DFT results

[PBE] Pb2ZrTiO6 (P4/mmm), at 9 GPa (remark: doubtful): electron effective mass = 0.75 m_e
[LDA] SrTaNb2O6 (Amm2), -0.8% uniaxial strain along [001]: distance from niobium to the furthest atom in its first coordination sphere = 2.168 Å, mean transverse strain ε_trans = 0.173 %
[PBE] NiHgGe4 (P4/mmm), at 6 GPa: a = 4.068 Å, c lattice constant = 6.730 Å, crystallographic density Dx = 8.197 g/cm³, mean distance to the closest neighbouring atom = 2.526 Å, mean distance d_avg of the 9 nearest atoms from the Ge site = 2.765 Å
[PBE] rocksalt VC (Fm-3m), -0.8% biaxial strain in the (001) plane: atomic volume = 8.9 Å3/atom; vs expt.: unstrained VC (Fm-3m): volume = 9.14 Å³/atom (diffraction)